Calculations on In7P6As in Imm2, #44 (uniaxial [001] strain of -1.5%) with DFT (PBEsol) yield a computed band gap of 0.18 eV.
Calculations on Al4AsSb3 in R3m, #160 (under biaxial strain of +1% in the (0001) plane) with DFT (PBEsol) yield a computed band gap of 0.37 eV.
Calculations on Ti2SiGe in Pmmm, #47 (-1.5% (001) biaxial strain, out-of-plane dimension fixed) with DFT (PBEsol) yield a computed band gap of 0.00 eV.
With hybrid DFT (HSE06), we obtain for In3GaAsSb3 in Pmm2 (+5.4% shear strain between [100] and [010]) (remark: doubtful: the step to a band edge, which was taken from another method's bands, may not hold here) a computed band gap of 0.00 eV.
With DFT (PBEsol), we obtain for SnSi5Ge6 in P3m1, #156 (under biaxial strain of -1.5% in the (0001) plane) a computed band gap of 0.00 eV.
With DFT (PBEsol), we obtain for Nb2W2As3P5 in Cm (-2% uniaxial strain along [010]) a computed band gap of 0.00 eV.
Calculations on FeSi-type RuSi in P213 (+1.5% biaxial strain in the (001) plane) with PBE0 (remark: doubtful: the step to a band edge, which was taken from another method's bands, may not hold here) yield a computed band gap of 1.34 eV. Measurements on unstrained RuSi (P213) find a band gap of 0.26 eV (electrical transport).
With PBE+D4, we obtain for Ga2AlP3 in I-4m2 (+1.5% biaxial strain in the (001) plane, other dimensions held) a computed band gap of 1.61 eV.
Calculations on TiZr2HfO8 in Pm, #6 (under biaxial strain of +1.5% in the (001) plane) with DFT (r2SCAN) yield a computed band gap of 3.75 eV.
Calculations on Ni6FeMn in P4/mmm, #123 (uniaxial [001] strain of +3%) with DFT (PBEsol) yield a computed band gap of 0.00 eV.
With DFT (PBEsol), we obtain for MnFeCo3Pt3 in R-3m (on the lattice of MnFeCo3Ni3) a computed band gap of 0.00 eV.
With HSE06@PBE, we obtain for SnCdS2 in P-6m2, #187 a computed band gap of 0.93 eV.